compound & space group & method & volume [Å³/atom] & experimental value \\
\hline
Ta5Mo2 & C2/m & r²SCAN & 17 & - \\
alpha-cristobalite beryllium fluoride & - & GGA-PBEsol & 13 & BeF2 (P6222): volume 12.43 Å³/atom (diffraction) \\
orthorhombic AlNi2 & Pnma & GGA-PBEsol & 11 & - \\
tetragonal Cl5Cs2HfI & I4mm & PET-OMat-S+D3(BJ) (machine-learned potential) & 34 & - \\